Crystal & Symmetry & Case & Theory & Remark & Result & experiment \\
\hline
trigonal KGeO$_{6}$I & P312, #149 & uniaxial strain ε = +1.2% along [1$\bar{1}$00] & r2SCAN+D3(BJ) & - & lowest ω$_{opt}$(Γ) (< 0 if imaginary) 114.7 cm⁻¹; average electronic part of the relative permittivity 2.928; directionally averaged long-wavelength refractive index 1.711 & - \\
bcc V & - & initially R$\bar{3}$m & DFT-HSE06 & - & mean atomic volume 13.0 Å3/atom & volume = 13.86 Å³/atom (diffraction) \\
tetragonal MgHf$_{2}$Au$_{3}$ & P4/mmm, #123 & at 2.5 GPa & DFT-r2SCAN & - & mean atomic volume 18.3 Å3/atom & - \\
tetragonal AgCuHgSiTe$_{4}$ & I$\bar{4}$, #82 & - & PET-OMat-S (machine-learned potential) & without LO-TO splitting & highest optical phonon frequency at Γ 325 cm⁻¹ & - \\
trigonal ordered In$_{0.25}$Ga$_{0.75}$Te$_{0.5}$S$_{0.5}$ & P3m1, #156 & - & HSE06+D3(BJ) & - & calculated band gap 0.69 eV & - \\
rhombohedral ordered Ga$_{0.25}$Al$_{0.75}$P$_{0.25}$As$_{0.75}$ & R3m, #160 & - & DFT-r2SCAN & - & formation energy from the elements -0.60 eV per atom & - \\
cubic GaN & - & uniaxial strain ε = -1.5% along [111] & DD-PBE0 & - & calculated band gap 3.01 eV & unstrained GaN (zincblende, F-43m): band gap = 3.23 eV (298 K) \\
orthorhombic AgPS & Pnma, #62 & - & DFT-HSE06 & - & calculated band gap 0.88 eV & - \\
trigonal SrInAs & P3m1, #156 & - & MVS & - & average electron effective mass 0.39 m₀ & - \\
triclinic Zn$_{6}$Se$_{2}$TeS$_{3}$ & P1, #1 & - & DFT-PBEsol & - & mean atomic volume 21.5 Å3/atom & - \\
rhombohedral AuPd$_{2}$Sn$_{2}$Sb & R$\bar{3}$m, #166 & - & DFT (LDA) & doubtful: it includes the strain energy of another functional's geometry & formation energy from the elements -0.24 eV per atom & - \\
orthorhombic W$_{2}$PtAg & Amm2, #38 & - & DFT-PBEsol & - & lowest ω$_{opt}$(Γ) (< 0 if imaginary) 73.66 cm⁻¹; λ$_{ep}$ 0.677; mean free path of electrons at room temperature 2.233 nm & - \\
orthorhombic ordered In$_{0.75}$Ga$_{0.25}$As & Pmm2, #25 & - & MACE-MPA-0 (machine-learned potential) & - & mean atomic volume 28.2 Å3/atom & - \\
orthorhombic ordered Ga$_{0.5}$Al$_{0.5}$P$_{0.25}$Sb$_{0.75}$ & Fmm2, #42 & - & DFT-HSE06 & - & calculated band gap 1.11 eV & - \\
orthorhombic MnFeIrSn & Pmmm, #47 & - & MACE-MPA-0 (machine-learned potential) & - & lowest ω$_{opt}$(Γ) (< 0 if imaginary) 91.92 cm⁻¹ & - \\
rhombohedral YNiCuZn & R3m, #160 & - & DFT-PBEsol & - & lowest ω$_{opt}$(Γ) (< 0 if imaginary) 96.69 cm⁻¹ & - \\
tetragonal SrCu$_{2}$O$_{2}$ & I4$_{1}$/amd, #141 & uniaxial strain ε = -1% along [001] & B1WC & - & calculated lowest direct band-gap energy E$_{dir}$ 3.128 eV & unstrained SrCu2O2 (I41/amd): band gap = 3.3 eV (298 K) \\
hexagonal Na$_{6}$AgAuO$_{2}$ & P$\bar{6}$m2, #187 & - & DFT-r2SCAN & doubtful & hole effective mass (harmonic mean over directions) 2.077 m₀ & - \\
monoclinic La$_{3}$NOS$_{2}$ & C2/m, #12 & - & DFT-PBEsol & - & calculated band gap 1.82 eV & - \\
rhombohedral ordered Mg$_{0.2}$Hg$_{0.8}$S$_{0.6}$Te$_{0.4}$ & R3m, #160 & - & DFT-r2SCAN & - & density 6.681 g/cm3; mean nearest-neighbor separation 2.625 Å; cell length a 4.353 Å; lattice parameter c 53.52 Å; average distance from the Hg site to its 4 nearest neighbors 2.656 Å & - \\
In2Al2AsSb3 & Pmm2 & - & DFT-HSE06 & - & calculated band gap 0.97 eV & - \\
hexagonal InBi & P6$_{3}$mc, #186 & - & DFT-HSE06 & - & calculated band gap 0.00 eV & - \\
SrIrZnGa & R3m & - & DFT-r2SCAN & - & N(E) within ~0.2 eV of E$_{F}$ 0.522 states/eV per atom; average v$_{F}$ 4.624 10⁵ m/s; unscreened plasma energy averaged over polarisation directions 4.332 eV; intraband plasma frequency ω$_{p}$ (E ∥ ab) 5.204 eV; ρ × λ (directional average) 17.10 10⁻¹⁶ Ω m²; basal-plane resistivity scaling figure of merit (ρ$_{0λ}$) 12.17 10⁻¹⁶ Ω m² & - \\
monoclinic ordered Ba$_{2}$CuAs$_{0.5}$P$_{0.5}$ & P2/m, #10 & - & DFT-PBEsol & doubtful & average electron effective mass 0.27 m₀ & - \\
cubic MgHfFe$_{4}$ & F$\bar{4}$3m, #216 & - & HISS & - & N(E) within ~0.2 eV of E$_{F}$ 0.454 states/eV per atom; spin polarization near the Fermi level -13.27 %; largest single-site spin moment (m$_{max}$) 3.138 μ_B & - \\
tetragonal ordered Ba$_{0.5}$Sr$_{0.5}$SnN$_{2}$ & I$\bar{4}$, #82 & uniaxial strain ε = +1% along [110] & DFT-r2SCAN & - & E(ε) − E(0) 0.240 meV/atom; σ$_{uniaxial}$ (tensile > 0) 0.447 GPa & - \\
tetragonal YSc$_{2}$InN$_{4}$ & P4/mmm, #123 & +2% biaxial strain in (001), no Poisson relaxation & DFT-HSE06 & - & calculated lowest direct band-gap energy E$_{dir}$ 1.071 eV & - \\
rhombohedral KInO$_{2}$ & R$\bar{3}$m, #166 & - & r2SCAN+D4 & - & calculated band gap 2.88 eV & - \\
monoclinic YScO$_{4}$ & Cm, #8 & at 3 GPa & r2SCAN+D3(BJ)-ATM & - & mean atomic volume 11.5 Å3/atom & - \\
tetragonal V$_{2}$In & I4/mmm, #139 & - & TM & - & N(E) within ~0.2 eV of E$_{F}$ 0.734 states/eV per atom; average v$_{F}$ 3.342 10⁵ m/s & - \\
hexagonal V$_{3}$InC$_{2}$ & P6$_{3}$/mmc, #194 & - & PET-MAD-S 1.6 (machine-learned potential) & - & second-order elastic constant C$_{44}$ 115.0 GPa; VRH Poisson's ratio 0.207; speed of sound (longitudinal, polycrystalline) 6.877 km s⁻¹; transverse acoustic velocity v$_{T}$ in polycrystalline form 4.179 km s⁻¹; θ$_{D}$ from elastic constants 604.2 K & - \\
rhombohedral ordered Mg$_{0.25}$Zn$_{0.75}$S$_{0.5}$Se$_{0.5}$ & R$\bar{3}$m, #166 & - & DFT-r2SCAN & without LO-TO splitting & highest optical phonon frequency at Γ 325 cm⁻¹ & - \\